Calculated properties

1. TaNbW6 (Cmmm): TM (remark: doubtful: it includes the strain energy of another functional's geometry) formation energy from the elements -0.08 eV atom⁻¹
2. SrTa2Sb2O11 (Cm): PBEsol CBM effective mass 0.49 m0
3. Na2LiNiH6 (Fm-3m), at 3 GPa: PBEsol average DOS within approximately ±0.2 eV of the Fermi level 0.254 states/eV per atom
4. C2H6N4Se2 (P2_1/c): r2SCAN CBM effective mass 3.67 m0
5. C2H8ClNOGe (P-1), at 3 GPa: HSE06+D3 largest H–ligand distance in the first coordination shell 1.506 Å, (V − V_0)/V_0 -19.38 %
6. rhombohedral graphite (C) (R-3m), uniaxial strain ε = +2% along [0001]: r2SCAN+rVV10 V/N 8.9 Å³ per atom [experiment: unstrained C (R-3m): volume 8.74 Å³/atom (diffraction)]
7. Nb4MoSi3C8 (P3m1), ε_biax = +1.6% in the (0001) plane, all other strains zero: HSE06 calculated electronic band gap 0.00 eV
8. TaNi2Al5 (I4/mmm): HSE06 calculated electronic band gap 0.00 eV
9. NbNi2Cu3Al2 (P3m1): PBEsol V/N 13.2 Å³ per atom
10. TaCo2 (Fd-3m): rVV10 calculated electronic band gap 0.00 eV
11. Cd3Dy (Fm-3m): BLYP+U+SOC (remark: not the ground state) average DOS within approximately ±0.2 eV of the Fermi level 0.539 states/eV per atom, largest atomic spin magnetic moment 4.908 μ_B, maximum absolute m_orb over all atomic sites 1.883 μ_B
12. Cu7S5SeTe (R3m), at 3 GPa: r2SCAN V/N 17.9 Å³ per atom